DFT results

Crystal  Symmetry  Method  Result  observed
ordered Mg₀.₅Zn₀.₅Te  I-42d  r2SCAN+rVV10  density-of-states mass of the electrons 0.16 mₑ; electron mass in the lightest direction 0.17 mₑ; electron mass in the heaviest direction 0.17 mₑ; electrons' distance to the next band at their edge 0.35 eV; density-of-states mass of the holes 1.66 mₑ; hole mass in the lightest direction 0.68 mₑ  -
Li₃N₂H₄Br  C2  HSE06+D3  formation energy -0.8 eV per atom  -
perovskite SrTaO2N  I4/mcm  hybrid DFT (HSE06)  calculated least direct gap 2.04 eV; calculated band gap with spin-orbit coupling 1.92 eV; density 8.11 g/cm³; energy above competing phases 49 meV/atom  optical gap = 2.1 eV (perovskite, powder, from absorption onset wavelength, diffuse reflectance), band gap = 2.1 eV (tetragonal perovskite, powder, diffuse reflectance)
lutetium disilicide (LuSi₂)  P6/mmm  r2SCAN, from the optical spectrum  plasma energy of the free electrons 7.37 eV  -
copper zinc antimonide (CuZnSb)  F-43m  r2SCAN with the coupling to phonons  Sommerfeld coefficient γ in r2SCAN 2.56 mJ/(mol K²)  -
ZrP2S6  P42/m  HSE06+D3  volume 22 Å³ per atom  -
Se₃Br₂  C2  r2SCAN+rVV10  calculated least direct gap 1.32 eV  -
calcium zinc oxysulfide (CaZnOS)  P6₃mc  Boltzmann equation in r2SCAN  mean lattice thermal conductivity in r2SCAN at 300 K 7.09 W/(m K)  -